Computed values

Ti5C2N3 (R-3m), -2% biaxial strain in the (0001) plane
functional: MACE-MPA-0 (machine-learned potential)
ΔE vs. the undeformed cell: 13.50 meV/atom
average in-plane stress (tensile positive): -11.26 GPa

double perovskite Ba$_2$ZnMoO$_6$
functional: DFT-LDA
atomic volume: 12.7 Å³/atom

zinc-blende Sn$_{0.5}$Ge$_{0.5}$, at p = 6 GPa
functional: PET-OMat-S (machine-learned potential)
remark: without LO-TO splitting
highest phonon wavenumber at q = 0 (without LO–TO splitting): 250 1/cm

Ni$_2$Ge (P6$_3$/mmc, No. 194), fixed Pd$_2$Ge cell
functional: GGA-PBE
average DOS within approximately ±0.2 eV of the Fermi level: 0.919 states/eV per atom
spin polarisation near the Fermi level: -3.71 %
largest local spin magnetic moment μ$_{spin}$: 0.069 μB

GeSc2Se2Te2 (I-4m2), +0.8% biaxial strain in the (001) plane
functional: DFT-LDA
ΔE vs. the undeformed cell: 1.701 meV/atom
average in-plane stress (tensile positive): 1.340 GPa

W3MoGe3Si5 (P4mm), +2.4% biaxial strain in the (001) plane, other dimensions held
functional: GGA-PBE
average DOS within approximately ±0.4 eV of the Fermi level: 0.169 states/eV per atom

Ti$_3$MoRuCo (P4mm, No. 99)
functional: r²SCAN
net magnetization: 0.08 Bohr magnetons per atom

In$_2$GaAlAs$_4$ (Pmm2, No. 25), +2.4% equibiaxial strain in (010)
functional: GGA-PBEsol
first-shell Ga bond distance (max.): 2.525 angstrom
strain component in the direction normal to (010): -1.435 %

CdHgSSe (Pmm2, No. 25), +3.6% (001) biaxial strain, out-of-plane dimension fixed
functional: PET-OMat-S (machine-learned potential)
ΔE vs. the undeformed cell: 20.58 meV/atom
average in-plane stress (tensile positive): 2.978 GPa

L12 PaIr$_3$, -1.2% equibiaxial strain in (001)
functional: GGA-PBEsol
atomic volume: 16.2 Å³/atom
experiment: unstrained PaIr3 (Pm-3m): volume 16.57 Å³/atom (diffraction)

SnAsGe$_2$ (Pmm2, No. 25), at p = 4 GPa
functional: MS2
average electron speed at the Fermi level: 9.781 10⁵ m/s

HfPtSi (F$\bar{4}$3m, No. 216), +1% equibiaxial strain in (110)
functional: PBE0@PBE
calculated minimum direct band gap: 3.171 eV